With r2SCAN, we obtain for ZrGeSb in P4/nmm an atomic volume of 21.2 Å^3/atom.
Calculations on rock-salt ScN in Fm-3m (at 1.5 GPa) with PBEsol yield an atomic volume of 11.1 Å^3/atom. When ScN (Fm-3m) at ambient pressure is measured, the volume is 10.94 Å³/atom (diffraction).
With PBEsol, we obtain for Al3InP4 in P-43m an atomic volume of 21.5 Å^3/atom.
With non-SCC DFTB (tight binding), we obtain for α-quartz SiO2 (-1.2% biaxial strain in the (0001) plane) an atomic volume of 12.0 Å^3/atom. Experimentally, unstrained SiO2 (P3121) has a volume of 12.58 Å³/atom (diffraction).